DFT (PBEsol) gives CaPdGaGe (R3m) an atomic volume of 20 Å^3/atom.

PET-MAD-S 1.6 (machine-learned potential) predicts that K2WO4 (potassium tungstate) (Fd-3m) has an atomic volume of 18 Å^3/atom. In experiments on K2WO4 (C2/m), the volume is 18.36 Å³/atom (diffraction).